ScAl$_{3}$F$_{12}$ (R$\bar{3}$c) by DFT-r2SCAN -> magnetic moment per atom 0.0 μB per atom
Co18Ni14IrCu8Au2 (R-3m), (0001) surface by DFT-r2SCAN -> adsorption energy of the undissociated CH$_{4}$ molecule with the r²SCAN meta-GGA -0.12 eV
RuIr$_{2}$Ge$_{7}$ (112) (I4/mmm) by DFT-r2SCAN -> work function 4.5 eV
BaSi2-type strontium digermanide by DFT-HSE06 -> theoretical minimum vertical gap between the valence and conduction bands 0.99 eV
VSi$_{2}$O$_{6}$ (C2) by r²SCAN+U -> theoretical band-gap energy 1.1 eV
uranium trialuminide (UAl$_{3}$) (Pm$\bar{3}$m) by DFT-r2SCAN -> average energy of a set of vacancies 2.18 eV
Li$_{2}$UMo$_{2}$O$_{10}$ (P$\bar{1}$) by DFT-r2SCAN -> heat of formation -2.5 eV per atom [experiment: formation enthalpy -3456 kJ/mol (powder, 298 K, HF solution calorimetry)]
BaAl$_{2}$HfO$_{6}$ (C2/c) by DFT-r2SCAN -> density 5.52 g/cm3, decomposition energy ΔE$_{d}$ (compound minus competing phases) 38 meV/atom, E$_{coh}$ 6.72 eV per atom
Li$_{3}$B$_{2}$N$_{2}$ (Immm) by r²SCAN+rVV10 -> density 2.15 g/cm3, decomposition energy ΔE$_{d}$ (compound minus competing phases) 98 meV/atom, E$_{coh}$ 4.65 eV per atom, DOS(E$_{F}$) 0.10 per eV per atom
Ag$_{3}$TaS$_{4}$ (P$\bar{4}$3m) by DFT-r2SCAN -> elastic shear modulus 8 GPa, elastic modulus 24 GPa
K$_{2}$HgSiTe$_{4}$ (I$\bar{4}$2m) by DFT-HSE06 -> theoretical minimum vertical gap between the valence and conduction bands 1.48 eV, theoretical band gap including spin-orbit coupling 1.23 eV
LiTlBa$_{2}$Mg$_{4}$W$_{2}$O$_{8}$(PO$_{4}$)$_{4}$ (C2) by r²SCAN+rVV10 -> elastic shear modulus 41 GPa, elastic modulus 106 GPa